Calculated properties

Ti3NbCu2 (space group P4/mmm, No. 123) (-1.2% equibiaxial strain in (100)) was studied in PET-OMat-S (machine-learned potential), where its average volume per atom equals 15.5 Å³ per atom.

Within TM, Sc2IrAgAl4 (space group Amm2, No. 38) (-1% equibiaxial strain in (010)) is found to have a DOS within ~0.2 eV of E_F of 0.450 states/eV per atom.

Within r2SCAN+D3(BJ), InSCl (space group R3m, No. 160) is found to have a calculated VBM–CBM gap of 2.44 eV.

Within PBEsol, yttrium platinum borocarbide (space group I4/mmm, No. 139) is found to have a ΔH_f of -0.65 eV atom⁻¹.

Within LDA, Na3InCl6 (space group R-3, No. 148) is found to have an average volume per atom of 23.6 Å³ per atom.

Within TPSS, magnesium oxide (space group Pm-3m, No. 221) (pressurized to 16 GPa) is found to have a hole effective mass (harmonic mean over directions) of 1.081 m_e.

Ca3MgMo4O16 (space group C2, No. 5) (sheared by +3% between the [001] and [010] axes) was studied in PBEsol, where its hole effective mass (harmonic mean over directions) equals 3.282 m_e, its E_strain equals -0.354 meV/atom and its τ equals -0.169 GPa.

Within HSE06, GeSi6C3 (space group R3m, No. 160) (remark: doubtful: it includes the strain energy of another functional's geometry) is found to have a ΔH_f of 0.27 eV atom⁻¹.

WCo3 (space group P-6m2, No. 187) was studied in PBEsol, where its average volume per atom equals 11.9 Å³ per atom. As measured, WCo3 (P63/mmc) has a volume of 11.69 Å³/atom (diffraction).

rhombohedral double perovskite Ba2BiTaO6 was studied in GW (G0W0@PBEsol), where its energy at which optical absorption first reaches 10 per micrometre equals 4.146 eV, its spectral reflectance at 589 nm equals 15.04 %, its refractive index at a wavelength of 589 nm equals 2.267, its k at 589 nm equals 0.000, its refractive index at a wavelength of 193 nm equals 2.610 and its k at 193 nm equals 1.491.

Within r²SCAN, Ba3WN3 (space group Cmcm, No. 63) is found to have a DOS within ~0.4 eV of E_F of 0.369 states/eV per atom.

Within MACE-MPA-0 (machine-learned potential), Mg2LaTaO6 (space group C2/m) is found to have a polycrystalline shear modulus in the Voigt-Reuss-Hill approximation of 46.17 GPa, a Hill Young's modulus E_H of 123.4 GPa, a Voigt-Reuss-Hill Poisson ratio ν_VRH of 0.337, a longitudinal sound velocity v_l (polycrystalline) of 5.805 km/s, a v_t (polycrystal) of 2.881 km/s and a θ_D^el of 400.7 K.